First-principles data

Calculations on lithium carbodiimide [No. 139] with PET-OMAD-S (machine-learned potential) yield a mean atomic volume of 12 A^3/atom. Experiment gives it a volume of 11.78 Å³/atom (diffraction).
With r2SCAN, we obtain for D022 NbPd3 [I4/mmm] a mean atomic volume of 15 A^3/atom. When NbPd3 (I4/mmm) is measured, the volume is 14.90 Å³/atom (diffraction).
With PBEsol, we obtain for ω-titanium (remark: without LO-TO splitting) a highest Γ-point phonon frequency of 224 cm⁻¹.
Calculations on BaPb2As2 [No. 164] with PET-OMAD-S (machine-learned potential) yield an elastic modulus C44 of 20.72 GPa and a Poisson's ratio (Hill) of 0.364.
With LDA (VWN), we obtain for ordered Sc0.5Ga0.5N [No. 156] (at 5 GPa) a calculated E_g of 2.3 eV.
With PET-OMAD-S (machine-learned potential), we obtain for Hf2NbC2N [No. 107] a formation energy of -1.2 eV per atom.
With PBEsol, we obtain for Hf3ZrC4 [Pm-3m] a K_0 of 251 GPa.
With WC, we obtain for Li [Im-3m] a mean atomic volume of 20 A^3/atom. Experiment gives Li (Im-3m) a volume of 21.05 Å³/atom (20 K, diffraction).